Simulation summary

rutile-type FeF$_2$ by BLYP => isotropic shear modulus 31.6 GPa, isotropic Young's modulus 85.0 GPa, isotropic Poisson's ratio 0.344, elastic constant C11 111 GPa, elastic constant C12 80.3 GPa, elastic constant C13 73.4 GPa; vs experiment: C11 = 121.1 GPa (298 K), C12 = 92.75 GPa (298 K), C13 = 93 GPa (at 1.5 K)
rubidium iron molybdenum oxide RbFeMo$_2$O$_8$ (P$\bar{3}$m1) by r2SCAN+D3 (remark: D3 may have made this false; the highest polar mode's) => TO phonon at Γ 964 cm⁻¹
rock-salt YbAs by rev-vdW-DF2 => energy of formation -1.19 eV/atom; vs experiment: formation enthalpy = -61.8 kcal/mol (NaCl structure)
Hg$_7$InS$_6$Cl$_5$ (P$\bar{1}$) by HSEsol => volume 25.3 Å³/atom; vs experiment: volume = 25.02 Å³/atom (293 K, diffraction)
tugarinovite (MoO$_2$) by optB88-vdW => volume 11.1 Å³/atom; vs experiment: volume = 10.96 Å³/atom (diffraction)
rhombohedral BiFeO$_3$ (R3c) by vdW-DF2 => isotropic shear modulus 22.2 GPa, isotropic Young's modulus 61.0 GPa, isotropic Poisson's ratio 0.376, elastic constant C11 175 GPa, elastic constant C12 94.6 GPa, elastic constant C13 33.2 GPa; vs experiment: C11 = 215 GPa (by acoustic pump-probe spectroscopy, on a single crystal)
barium tin sulfide BaSnS$_2$ (P2$_1$/c), geometry from r2SCAN plus rVV10 nonlocal correlation by HSE06 with spin-orbit coupling => calculated band gap 2.36 eV; vs experiment: band gap = 2.4 eV (monoclinic)
delafossite CuFeO$_2$ (R$\bar{3}$m) by RPBE => calculated least direct gap 0.39 eV
Sr$_2$SnS$_3$F$_2$ (Pnma) by BEEF-vdW => calculated least direct gap 2.13 eV
pseudo-hollandite TlCr$_5$Se$_8$ by optB88-vdW => volume 21.0 Å³/atom; vs experiment: volume = 20.76 Å³/atom (diffraction)
skutterudite RhAs$_3$ by DFT (LDA) => lattice constant a 8.400 Å; vs experiment: a = 8.443 Å
antiferroelectric KCN by rev-vdW-DF2 => lattice constant a 4.156 Å, lattice constant b 6.063 Å, lattice constant c 5.296 Å; vs experiment: a = 4.192 Å (5 K, neutron powder diffraction, on the paper's own axes)